Calculated properties

Task: estimate the DFT (PBEsol) result for ordered Sn0.75Ge0.25O2 in Pmmm.
Answer: lowest ω_opt(Γ) (< 0 if imaginary) 84.54 cm⁻¹, mean κ_lat (T = 300 K) 18.36 W/mK and κl,avg (300 K, no isotope scattering) 18.90 W/mK

Q: What does r2SCAN meta-GGA give for ordered In0.5Ga0.5BN2 in I-42m (under biaxial strain of +0.8% in the (110) plane) (remark: without LO-TO splitting)?
A: The highest-frequency Γ mode without LO–TO splitting is 899 cm⁻¹.

Task: estimate the PET-MAD-S 1.6 (machine-learned potential) result for CdInPSe in R3m.
Answer: elastic stiffness c44 18.76 GPa, Poisson's ratio (Hill) 0.324, isotropic aggregate VP 4.110 km s⁻¹, aggregate shear-wave velocity VS 2.096 km s⁻¹ and elastic Debye temperature θD 232.7 K

Q: What does r2SCAN meta-GGA give for ordered Ni4Sn0.5Ge0.5 in C2/m?
A: The E_form is 0.07 eV/atom.

Q: What does MACE-MPA-0 (machine-learned potential) give for Ir2Ni2GeSi in P4mm?
A: The K0 is 222 GPa.

Q: What does r2SCAN+SOC give for Pt2S2Se4Ti in C2/m (remark: doubtful: it includes the strain energy of another functional's geometry)?
A: The E_form is -0.73 eV/atom.

Q: What does MACE-MPA-0 (machine-learned potential) give for AgZn3InO5 in P1?
A: The average volume per atom is 14.0 A^3/atom.

Task: estimate the rVV10 result for Ge2InSbSe5 in R3m (fixed Ge2BiSbSe5 cell).
Answer: calculated band gap 0.00 eV

Q: What does DFT-LDA give for BaCuP in P63/mmc?
A: The average volume per atom is 21.9 A^3/atom.

Q: What does SCAN give for CrFe2ZnN in P4/mmm?
A: The N(E) within ~0.2 eV of EF is 0.691 states/eV per atom, the near-EF spin polarization is -51.25 % and the maximum atom-resolved spin moment is 2.334 μ_B.

Q: What does WC give for α-calcium metal (uniaxial [111] strain of -1.5%)?
A: The N(E) within ~0.2 eV of EF is 1.279 states/eV per atom, the ⟨vF⟩ is 3.720 10⁵ m/s, the unscreened plasma energy averaged over polarisation directions is 4.155 eV, the unscreened plasma energy in the basal plane is 4.223 eV, the c-axis unscreened plasma energy is 4.014 eV and the mean ρ0 × λ over crystal directions is 12.55 10⁻¹⁶ Ω m².

Task: estimate the DFT-LDA result for Zr2MoAu in Fm-3m (+3% biaxial strain in the (001) plane).
Answer: lowest ω_opt(Γ) (< 0 if imaginary) 124.6 cm⁻¹

Q: What does SevenNet-l3i5 (machine-learned potential) give for ordered Hg0.4Zn0.6S in R3m (uniaxial [11-20] strain of -1%)?
A: The E_strained − E_unstrained is 0.384 meV/atom and the uniaxial normal stress (compression negative) is -0.536 GPa.

Q: What does DFT-LDA give for magnesium monoxide in F-43m (remark: doubtful: it includes the strain energy of another functional's geometry)?
A: The relative energy (rocksalt phase = 0) is 176.2 meV/atom.

Task: estimate the SevenNet-l3i5 (machine-learned potential) result for Mg6NPSb2 in Fm-3m.
Answer: Voigt–Reuss–Hill shear modulus 29.46 GPa, Young's modulus (Voigt–Reuss–Hill average) 74.64 GPa, elastic stiffness c11 111.2 GPa, elastic stiffness c12 24.40 GPa, elastic stiffness c44 22.63 GPa and Poisson's ratio (Hill) 0.267

Q: What does SG4 give for Cu2LaSi3 in P6/mmm?
A: The average volume per atom is 15.7 A^3/atom.

Q: What does PET-OMat-S (machine-learned potential) give for AsBaRu in P4/nmm (under biaxial strain of -2% in the (001) plane) (remark: without LO-TO splitting)?
A: The highest-frequency Γ mode without LO–TO splitting is 264 cm⁻¹.

Task: estimate the r2SCAN meta-GGA result for HIOSr in P63mc (pressure: 3 GPa).
Answer: average volume per atom 21.1 A^3/atom

Task: estimate the HSE06 hybrid DFT result for ordered InAs0.75Sb0.25 in P-4m2.
Answer: calculated band gap 0.22 eV

Q: What does PBEsol+D3 give for ordered ZnS0.4Se0.6 in Imm2?
A: The E_form is -0.67 eV/atom.

Q: What does r2SCAN meta-GGA give for IrMgTiZn in F-43m?
A: The bulk resistivity at room temperature is 38.5 μΩ-cm.

Task: estimate the HSE06 hybrid DFT result for Au2InSi3 in P-4m2.
Answer: N(E) within ~0.2 eV of EF 0.320 states/eV per atom

Q: What does rev-vdW-DF2 give for plumbous oxide in Pmn21?
A: The calculated band gap is 1.71 eV.
Experiment gives PbO (α, P4/nmm) a band gap of 1.96 eV (direct).

Q: What does DFT (PBEsol) give for MgSeTe2Zn2 in Imm2 ([100], [010] shear strain component = +6.75%)?
A: The E_strained − E_unstrained is 4.741 meV/atom and the shear stress component is 0.820 GPa.

Q: What does DFT (PBEsol) give for GeLu2MgO6 in R3 (under biaxial strain of -2.4% in the (0001) plane)?
A: The total (electronic + ionic) dielectric constant is 12.7.

Q: What does PBEsol+D3 give for ordered Mg0.4Cd0.6Se in I-4m2?
A: The calculated band gap is 1.41 eV.

Q: What does HSE06 hybrid DFT give for B2 MnPd in Pm-3m (under biaxial strain of +2% in the (110) plane) (remark: not the ground state)?
A: The calculated band gap is 0.00 eV.
Measurements on unstrained MnPd (P4/mmm) find a band gap of 0 eV (metallic, no gap).

Task: estimate the HISS+SOC result for BLuRu3 in Pm-3m (fixed HfRu3B cell) (remark: without LO-TO splitting).
Answer: highest-frequency Γ mode without LO–TO splitting 595 cm⁻¹

Q: What does HSE06 hybrid DFT give for La2Rh in Pnnm?
A: The N(E) within ~0.4 eV of EF is 0.780 states/eV per atom, the Voigt–Reuss–Hill shear modulus is 15.92 GPa, the Young's modulus (Voigt–Reuss–Hill average) is 41.83 GPa, the highest zone-center phonon frequency of the computed cell is 151.1 cm⁻¹, the Poisson's ratio (Hill) is 0.314 and the isotropic aggregate VP is 3.038 km s⁻¹.

Q: What does HSE12 give for rhombohedral elemental antimony (under biaxial strain of +1% in the (11-20) plane)?
A: The calculated band gap is 0.00 eV.
When unstrained Sb (amorphous) is measured, the band gap is 0.1 eV.

Task: estimate the DFT (PBEsol) result for ordered In0.5Al0.5N in P3m1 (uniaxial [0001] strain of -1.5%).
Answer: E_strained − E_unstrained 2.361 meV/atom and uniaxial normal stress (compression negative) -3.707 GPa

Task: estimate the HSE06 hybrid DFT result for copper germanium sulphide in Imm2 (uniaxial [001] strain of +2.4%).
Answer: calculated smallest valence-to-conduction band gap at the same k-point 0.792 eV, E_strained − E_unstrained 1.953 meV/atom and uniaxial normal stress (compression negative) 1.420 GPa
As measured, unstrained Cu2GeS3 (Cc) has a band gap of 1.59 eV (exciton photoluminescence).